| Crystal | Symmetry | Case | expt. | Functional | Remark | Electron effective mass [m_e] |
|---|---|---|---|---|---|---|
| Ga2AlPAs2 | Imm2 | - | - | BLYP+D3 | - | 0.07 |
| CuPt-ordered Ga2PAs | R3m | - | - | PBEsol | - | 0.08 |
| Li2TaAsO6 | R3 | - | - | LDA | - | 0.75 |
| wurtzite InP | P63mc | -3% biaxial strain in the (11-20) plane, other dimensions held | InP (P63mc): electron mass 0.078 m_e (nanostructure, along c, magneto-photoluminescence up to 29 T) | mBJ | - | 0.23 |
| Sr2ZrSnO6 | P4/mmm | on the lattice of Ba2ZrSnO6 | - | r2SCAN | doubtful | 0.37 |
| MgCd2ZnTe4 | Pm | - | - | GLLB-SC | - | 0.12 |
| Ca3AsSb | Pmm2 | biaxial ε_∥ = +1%, (001) plane | - | vdW-DF-cx | doubtful | 0.29 |
| ScY2AlO6 | P-6m2 | - | - | PBE | - | 0.91 |
| Pd3Nb2Se8 | Pbam | - | - | optB88-vdW | - | 0.62 |
| GeSiO4 | I-4 | - | - | revPBE | - | 0.59 |
| SnSiO4 | I41md | +2.4% biaxial strain in the (001) plane | - | r2SCAN | - | 0.29 |
| MgCdZn2Te4 | Pm | biaxial ε_∥ = -2.25%, (001) plane | - | PBE | - | 0.10 |
| Pb4SSeTe2 | Pmm2 | biaxial ε_∥ = +0.8%, (001) plane | - | PBEsol | doubtful: the gap is so narrow that the bands may be inverted | 0.18 |
| Sn3N4 (tin(IV) nitride) | P31c | - | - | r2SCAN | - | 0.13 |
| GeSi11 | Cm | - | - | r2SCAN | doubtful | 0.27 |
| ScYAl2O6 | P-3m1 | - | - | optB88-vdW | - | 0.43 |